Computed values

compound; space group; system; experiment; theory; remark; result
La2Zr2O7; Fd-3m; -; a = 10.807 Å (polycrystal, X-ray diffraction); MS2; -; a-axis length 10.777 Å
ZnLiP; F-43m, no. 216; on the r2SCAN structure; -; HISS; -; calculated smallest direct band-gap energy Eg,dir 3.04 eV
olivine Cd2GeO4; -; -; volume 13.54 Å³/atom (diffraction); MS2; -; average volume per atom 14 Å³/atom
K2SiO3; P21/c, no. 14; -; -; BEEF-vdW; -; calculated smallest direct band-gap energy Eg,dir 3.71 eV
Sn3NaK3Se8; P4/nbm, no. 125; on the r2SCAN+rVV10 structure; Sn3NaK3Se8 (tetragonal): band gap 2.2 eV; CAM-B3LYP; -; calculated E_gap 5.0 eV
cubic TaKO3; -; -; electronic permittivity 4.592; RPBE; -; optical permittivity ε_opt 5.41
Mo3K2O10; C2/c, no. 15; -; static permittivity 5.6 (ceramic, microwave, sintered at 520 C); PBE+U; -; static k value 11
CeTl2P2S7; P21/c, no. 14; -; -; BLYP; it relaxed far from the starting structure; E_form -0.8 eV per atom